First-principles data

Q: What does DFT (PBEsol) give for InGaC3N6 [R3c]?
A: The relative permittivity ε_r (electronic contribution, averaged over directions) is 4.386, the long-wavelength index of refraction (isotropic average) is 2.094 and the optical anisotropy Δn (n_e − n_o) is 0.685.

Q: What does DFT (PBE) give for BeCdP4Sn2 [I-4, #82] (remark: doubtful)?
A: The relative permittivity ε_r (electronic contribution, averaged over directions) is 12.19 and the long-wavelength index of refraction (isotropic average) is 3.491.

Q: What does DFT (PBE) give for ordered Sr0.5Ca0.5SnO3 [Fm-3m, #225] (remark: doubtful)?
A: The relative permittivity ε_r (electronic contribution, averaged over directions) is 4.315 and the long-wavelength index of refraction (isotropic average) is 2.077.

Q: What does DFT (PBEsol) give for AsBr4ClMg4 [P-6, #174]?
A: The relative permittivity ε_r (electronic contribution, averaged over directions) is 3.956 and the long-wavelength index of refraction (isotropic average) is 1.989.

Experiment gives GaSe0.5S0.5 (alloy, P63/mmc) an electronic permittivity of 6.21 (single-oscillator fit of optical refractive index).
Q: What does DFT (PBE) give for ordered GaSe0.5S0.5 [Pmn2_1, #31]?
A: The relative permittivity ε_r (electronic contribution, averaged over directions) is 7.788 and the long-wavelength index of refraction (isotropic average) is 2.791.

Q: What does DFT (PBE) give for ordered Al0.75In0.25Sb0.75As0.25 [R3m, #160] (remark: doubtful)?
A: The relative permittivity ε_r (electronic contribution, averaged over directions) is 14.37.

Task: estimate the DFT-LDA result for ordered Sc0.6Ga0.4N [R-3m, #166].
Answer: relative permittivity ε_r (electronic contribution, averaged over directions) 9.411 and long-wavelength index of refraction (isotropic average) 3.068

Q: What does DFT (PBEsol) give for Ba3SrCl8 [Pm-3m]?
A: The relative permittivity ε_r (electronic contribution, averaged over directions) is 3.042, the long-wavelength index of refraction (isotropic average) is 1.744 and the optical anisotropy Δn (n_e − n_o) is 0.000.

Q: What does r²SCAN+D3(BJ) give for ordered BeI1.5Br0.5 [Cm, #8]?
A: The relative permittivity ε_r (electronic contribution, averaged over directions) is 3.409 and the long-wavelength index of refraction (isotropic average) is 1.846.

Task: estimate the DFT (PBEsol) result for ScInGaN3 [P3m1].
Answer: relative permittivity ε_r (electronic contribution, averaged over directions) 9.469

Task: estimate the DFT (PBE) result for ordered Ba0.5Sr0.5Hf0.5Ti0.5O3 [Pmmm, #47].
Answer: relative permittivity ε_r (electronic contribution, averaged over directions) 5.373 and long-wavelength index of refraction (isotropic average) 2.318

Q: What does DFT (PBEsol) give for O6SnTi2 [C222, #21]?
A: The relative permittivity ε_r (electronic contribution, averaged over directions) is 3.177.

Q: What does r2SCAN meta-GGA give for ordered Na0.5Li0.5C [Imm2, #44]?
A: The relative permittivity ε_r (electronic contribution, averaged over directions) is 2.711 and the long-wavelength index of refraction (isotropic average) is 1.646.

Task: estimate the DFT (PBE) result for Al3As2Sb [Imm2, #44] (remark: doubtful).
Answer: relative permittivity ε_r (electronic contribution, averaged over directions) 10.52 and long-wavelength index of refraction (isotropic average) 3.243

Measurements on CdGa2S4 (I-4) find an electronic permittivity of 6.2 (along c, 300 K) and a refractive index of 2.3 (single crystal, at 500 nm, in the basal plane).
Task: estimate the DFT (PBEsol) result for defect chalcopyrite cadmium gallium sulfide [I-4, #82].
Answer: relative permittivity ε_r (electronic contribution, averaged over directions) 6.099, long-wavelength index of refraction (isotropic average) 2.470 and optical anisotropy Δn (n_e − n_o) -0.001

Q: What does DFT (PBEsol) give for zircon-type scandium orthoarsenate?
A: The relative permittivity ε_r (electronic contribution, averaged over directions) is 4.241, the long-wavelength index of refraction (isotropic average) is 2.059 and the optical anisotropy Δn (n_e − n_o) is 0.179.

In the lab, ZnGeP2 (I-42d) shows an electronic permittivity of 10.07 (chalcopyrite) and a refractive index of 3.09 (chalcopyrite).
Task: estimate the r²SCAN+D3(BJ) result for chalcopyrite-type zinc germanium diphosphide.
Answer: relative permittivity ε_r (electronic contribution, averaged over directions) 10.48 and long-wavelength index of refraction (isotropic average) 3.237

Task: estimate the DFT (PBEsol) result for In3GaS4 [Pm].
Answer: relative permittivity ε_r (electronic contribution, averaged over directions) 10.19 and long-wavelength index of refraction (isotropic average) 3.192

Task: estimate the DFT (PBEsol) result for ordered Na0.25Li0.75I [Pm-3m, #221].
Answer: relative permittivity ε_r (electronic contribution, averaged over directions) 4.051, long-wavelength index of refraction (isotropic average) 2.013 and optical anisotropy Δn (n_e − n_o) 0.000

Q: What does DFT (PBEsol) give for Li4Cl3F [Pm-3m]?
A: The relative permittivity ε_r (electronic contribution, averaged over directions) is 2.838, the long-wavelength index of refraction (isotropic average) is 1.685 and the optical anisotropy Δn (n_e − n_o) is 0.000.

Task: estimate the r2SCAN meta-GGA result for ordered Sn0.25Si0.75O2 [C2, #5].
Answer: relative permittivity ε_r (electronic contribution, averaged over directions) 2.428 and long-wavelength index of refraction (isotropic average) 1.558

Task: estimate the DFT (PBEsol) result for MgZn3O4 [Pm] (remark: doubtful).
Answer: relative permittivity ε_r (electronic contribution, averaged over directions) 4.378 and long-wavelength index of refraction (isotropic average) 2.092

Task: estimate the DFT (PBE) result for ordered Ge2Sn0.5Si0.5N4 [R3m, #160].
Answer: relative permittivity ε_r (electronic contribution, averaged over directions) 7.036

Q: What does DFT (PBEsol) give for Li2H4O2BrCl [P21/m]?
A: The relative permittivity ε_r (electronic contribution, averaged over directions) is 2.903 and the long-wavelength index of refraction (isotropic average) is 1.704.